formula	symmetry	system	functional	remark	result	measured
Ag<sub>5</sub>Pd<sub>3</sub>	P2/m, #10	-	MACE-MPA-0 (machine-learned potential)	-	K<sub>0</sub> 106 GPa	-
NaAlS<sub>2</sub>	R3m, #160	-	TASK	-	effective mass of electrons 0.45 m_e	-
Ga5As2P3	I-4m2	-	r²SCAN-L	-	theoretical E<sub>gap</sub> 1.5 eV	GaAs0.4P0.6 (alloy, F-43m): band gap 2.1 eV (300 K)
TiMoSi<sub>2</sub>C<sub>4</sub>	P3m1, #156	-	PET-OMat-S (machine-learned potential)	-	single-crystal elastic constant C44 41.84 GPa; Poisson's ratio (Voigt–Reuss–Hill average) 0.327; speed of sound (longitudinal, polycrystalline) 8.088 km s⁻¹; aggregate shear-wave velocity V<sub>S</sub> 4.098 km s⁻¹; Debye temperature derived from elastic moduli 601.4 K	-
CaGeTe<sub>2</sub>	P4/mmm, #123	-	PET-OMAD-S (machine-learned potential)	without LO-TO splitting	highest phonon wavenumber at q = 0 (without LO–TO splitting) 204 cm⁻¹	-
silicon diselenide	Ibam, #72	at a pressure of 6 GPa	r²SCAN+D3(BJ)	-	onset of the high-absorption region (α ≥ 10/μm) 3.192 eV; reflectance at 589 nm 23.80 %; 589 nm refractive index 2.905; imaginary part of the refractive index at 589 nm 0.002; 193 nm refractive index 2.913; imaginary part of the refractive index at 193 nm 2.385	-
Mg2RuH6	Fm-3m	-	DFT-r2SCAN	-	theoretical E<sub>gap</sub> 3.5 eV	-
tungsten trisulfide	P-42<sub>1</sub>m, #113	-	DFT-PBEsol	-	formation energy per atom 0.0 eV atom⁻¹	-